Computed values

DFT-PBEsol run on Ta2W3MoN6 (space group Amm2), +4.5% uniaxial strain along [010] finished: theoretical band gap = 0.00 eV
r2SCAN+rVV10 run on CdSnS₂ (space group R3m, rhombohedral), uniaxial strain ε = -0.75% along [1-100] finished: hole mass (harmonic mean over directions) = 0.497 m_e, energy relative to the unstrained cell = 0.208 meV/atom, uniaxial stress, positive in tension = -0.258 GPa
DFT-PBEsol run on Ru₇Pt₃ (space group Amm2, orthorhombic) finished: density of states within about 0.2 eV of the Fermi level = 1.019 states/eV per atom
optB86b-vdW+U run on Fe₂OSe (space group Cmmm, orthorhombic), (001) in-plane biaxial strain of +2% finished: theoretical band gap = 0.67 eV
LAK run on Cs2ThF6 (space group P-62m) finished: theoretical smallest direct gap = 6.881 eV
MACE-MPA-0 (machine-learned potential) run on aluminum nitride (space group Pa-3, cubic) finished: volume = 10.1 Å³ per atom; vs experiment: AlN (P63mc): volume 10.43 Å³/atom (diffraction)
PBE+D3(BJ) run on Bi2Sb2Se3Te3 (space group Pm), -1.5% biaxial strain in the (001) plane finished: energy relative to the unstrained cell = 3.117 meV/atom, mean in-plane stress, positive in tension = -1.117 GPa
DFT-PBE run on Zr₂CN (space group P4/mmm, tetragonal), (001) in-plane biaxial strain of -1.2% finished: density of states within about 0.2 eV of the Fermi level = 0.253 states/eV per atom, mean Fermi velocity = 7.973 10⁵ m/s, energy relative to the unstrained cell = 6.702 meV/atom, mean in-plane stress, positive in tension = -7.176 GPa
DFT-PBE run on ordered Ge₀.₅Si₀.₅O₂ (space group Cc, monoclinic), (001) in-plane biaxial strain of +0.8% finished: electron effective mass = 0.57 electron masses
PET-OMAD-S (machine-learned potential) run on ordered Bi₂Se₀.₅Te₂.₅, ultrathin sheet, uniaxial strain εxx = +1%, x ∥ shortest lattice vector finished: energy relative to the unstrained cell = 0.396 meV/atom, uniaxial stress, positive in tension = 0.394 N/m
Buckingham (force field) run on titanium dioxide (space group P3₂21, trigonal), (11-20) in-plane biaxial strain of +2.4% finished: volume = 21.6 Å³ per atom; vs experiment: unstrained TiO2 (P42/mnm): volume 10.38 Å³/atom (diffraction)
PET-OMat-S (machine-learned potential) run on WN (space group P63mc) finished: volume = 10.2 Å³ per atom; vs experiment: WN (P-6m2): volume 10.23 Å³/atom (diffraction)
DFT-r2SCAN run on dhcp Al (space group P63/mmc) (remark: without LO-TO splitting) finished: highest zone-center phonon = 343 cm⁻¹
PET-OMat-S (machine-learned potential) run on AgTl (space group P4/mmm, tetragonal) (remark: doubtful: it relaxed to a cell whose proportions differ from the given one's by over 8%) finished: lowest optical phonon at the zone centre (negative if imaginary) = 60.32 cm⁻¹
WC run on RhCu (space group Cmmm, orthorhombic), under 12 GPa pressure finished: theoretical band gap = 0.00 eV
rSCAN run on RuSi2 (space group Fm-3m), on the lattice of CoSi2 finished: density of states within about 0.2 eV of the Fermi level = 0.558 states/eV per atom, mean Fermi velocity = 6.809 10⁵ m/s
DFT-PBE run on B2 TiRu (space group Pm-3m), +1.2% biaxial strain in the (111) plane finished: lowest optical phonon at the zone centre (negative if imaginary) = 208.4 cm⁻¹
DFT-PBE run on Hf4ZrCN4 (space group R3m), +2% biaxial strain in the (0001) plane, other dimensions held (remark: doubtful) finished: energy relative to the unstrained cell = 17.01 meV/atom
DFT-PBEsol run on HfMoO₅ (space group Pmn2₁, orthorhombic), under 4 GPa pressure finished: volume = 13.7 Å³ per atom
DFT-PBEsol run on ordered Ga₀.₈₇₅Al₀.₁₂₅P₀.₇₅Sb₀.₂₅ (space group Pm, monoclinic), (001) in-plane biaxial strain of -2% finished: volume = 21.5 Å³ per atom
DFT-PBE run on YPb₂TaO₆ (space group Amm2, orthorhombic), uniaxial strain ε = +3% along [010] finished: hole mass (harmonic mean over directions) = 0.786 m_e, energy relative to the unstrained cell = 4.580 meV/atom, uniaxial stress, positive in tension = 2.970 GPa
PET-OMat-S (machine-learned potential) run on Ni4GeS8 (space group F-43m) finished: lowest optical phonon at the zone centre (negative if imaginary) = 100.8 cm⁻¹
DFT-r2SCAN run on LaNbO4 (space group P-4m2) finished: volume = 12.6 Å³ per atom; vs experiment: LaNbO4 (C2/c): volume 13.85 Å³/atom (diffraction)
DFT-r2SCAN run on AuVOSe (space group Pmm2) finished: density of states within about 0.2 eV of the Fermi level = 0.453 states/eV per atom, mean Fermi velocity = 3.855 10⁵ m/s, spin polarisation near the Fermi level = 26.80 %, largest spin moment on one atom = 1.514 μB